First-principles data

Formula  Symmetry  Case  Method  Remark  Result  observed
Ti-Pt-Cu-Ag compound TiPt3CuAg  #6  -  r²SCAN+SOC  -  density of states within about 0.4 eV of the Fermi level 0.415 states/eV per atom; energy of mixing from TiPt3Ag2 and TiPt3Cu2 in the Cmmm structure 20.65 meV/atom  -
MgVN2 (magnesium vanadium nitride)  #166  (10-10)-oriented surface, t_film = 6.7 Å  mBEEF  doubtful: it includes the strain energy of another functional's geometry  surface energy 2.45 J/m2  -
PtNi2Si3  R3m  (11-20) surface, 5.6 Å film  r2SCAN  doubtful: the cells may differ in a second way, such as a distortion that only some of them made, so their differences needn't come from the stated change  distance between the film's outermost nuclei 3.782 Å  -
Zr-Co-Al compound Zr2Co2Al  #71  point defect B_{i}×, 30 atoms per supercell, pure elements as reference  BEEF-vdW  doubtful: it includes the strain energy of another functional's geometry  formation energy 0.05 eV  -
ordered Hf0.2Ti0.8N  #139  -  HSE06  -  density of states within about 0.2 eV of the Fermi level 0.334 states/eV per atom  -
ordered Ba0.5Ca0.5O  #62  point defect Y_{Ba}, 1 of 8 replaced  BLYP  doubtful: it includes the strain energy of another functional's geometry  substitution energy 0.79 eV  -
cadmium germanium phosphide chalcopyrite  -  point defect Bi_{Ge}, 1 of 10 replaced  PBEsol  -  net spin moment of the cell 0.926 μB; largest spin moment on one atom 0.100 μB  -
Mg2Cd3S3Se2  R3m  (11-20) surface, 6.2 Å film  r2SCAN  -  surface energy 0.50 J/m2  -
ditantalum silicide (Ta2Si)  #62  -  LDA  -  density of states within about 0.4 eV of the Fermi level 0.372 states/eV per atom  -
Bi2InO4F(010) surface  #12  t_film = 5.1 Å  HSE06  -  computed band gap 2.31 eV  -
tetragonal hafnium oxide  -  point defect W_{Hf}, dopant: W, 25%  r²SCAN+rVV10  -  net spin moment of the cell 2 μB; largest spin moment on one atom 1.114 μB  -
Ba2SrCaSe4 (barium strontium calcium selenide)  #10  point defect V_{Se}× (next to 3 Ba, 1 Ca and 2 Sr), 32 atoms/cell  r2SCAN  -  mean outward shift of the defect site's first shell of neighbours 0.043 Å; largest shift of a host atom 0.143 Å  -
ordered Ga0.625Al0.375As  #160  point defect Al_{As}× (site 6 of 8), 48 atoms/cell  HSE06  -  computed widest gap near the Fermi level 0.511 eV; computed gap between filled and empty levels 0.000 eV  -
ZrFeRhGa  F-43m  (110) surface, 6.5 Å film  r2SCAN  -  magnetic moment 0.48 μB/atom  -
MnP-type palladium monosilicide  #62  -  HISS  -  density of states within about 0.4 eV of the Fermi level 0.211 states/eV per atom  -
SrB6  Pm-3m  (110) surface, 14.8 Å film  PBEsol+D3(BJ)  -  work function 4.82 eV  SrB6 (Pm-3m): work function 2.67 eV (thermionic emitter)
Cs3CrF6 (cesium chromium fluoride)  #225  -  PET-OMat-S (machine-learned potential)  -  shear modulus (Hill average) 7.55 GPa; Young's modulus (Hill average) 20.90 GPa; elastic constant C11 64.23 GPa; elastic constant C12 12.69 GPa; elastic constant C44 2.20 GPa; highest zone-centre vibration of the computed cell 501.8 cm⁻¹  -
MnFeB3 (manganese iron boride)  #63  (001)-oriented surface, t_film = 5.9 Å  r2SCAN  -  work function 5.14 eV  -
Li3IrO4  P-1  -  N12-SX  doubtful  computed widest gap near the Fermi level 1.990 eV  -
Ba-Ir-Pt-Ga compound BaIrPtGa2  #129  point defect Pt_{Ir}×, 30 atoms/cell  LDA  -  density of states within about 0.4 eV of the Fermi level 0.445 states/eV per atom  -
MgSc3Ni2  P4/mmm  (110) surface, 4.4 Å film  r2SCAN  -  work function 3.23 eV  -
Mo-Rh compound MoRh2  #62  -  PET-OMat-S (machine-learned potential)  without LO-TO splitting  highest zone-center phonon 249 cm-1  -
InAl3P2Sb2(11-20) surface  #156  t_film = 10.4 Å  SevenNet-l3i5 (machine-learned potential)  -  surface energy 0.49 J/m2  -
LaCu2F6  C2/m  (110) surface, 11.1 Å film  r2SCAN  -  work function 4.66 eV  -
Cs2CaI3Cl  Immm  -  M06-2X  -  computed band gap 6.79 eV  -
SrSn2Te3 (strontium tin telluride)  #12  point defect S_{Te} (site 1 of 2), 1 of 15 replaced  r2SCAN  doubtful: the cells may differ in a second way, such as a distortion that only some of them made, so their differences needn't come from the stated change  computed widest gap near the Fermi level 1.234 eV; computed gap between filled and empty levels 1.234 eV  -
Ag-In-Sn compound AgInSn3  #12  -  HISS  -  density of states within about 0.2 eV of the Fermi level 0.397 states/eV per atom  -
ordered ScGa2.5Al0.5  #55  point defect Al_{i}×, 32 atoms/cell  HSE06  -  density of states within about 0.4 eV of the Fermi level 0.342 states/eV per atom  -
lead selenide (PbSe)  #194  -  HSE12s  -  volume 29.4 Å³/atom  PbSe (Fm-3m): volume 28.45 Å³/atom (120 K, diffraction)
Co3Si (cobalt silicide)  #194  -  vdW-DF-cx  -  density of states within about 0.4 eV of the Fermi level 1.368 states/eV per atom  -
ordered Hf0.5Ti1.5P(100) surface  #107  t_film = 5.4 Å  PBEsol  -  density of states within about 0.2 eV of the Fermi level 1.473 states/eV per atom  -
NiAs-type cobalt(II) sulfide(10-10) surface  #194  t_film = 14.3 Å  r²SCAN+rVV10  -  surface energy 0.98 J/m2  -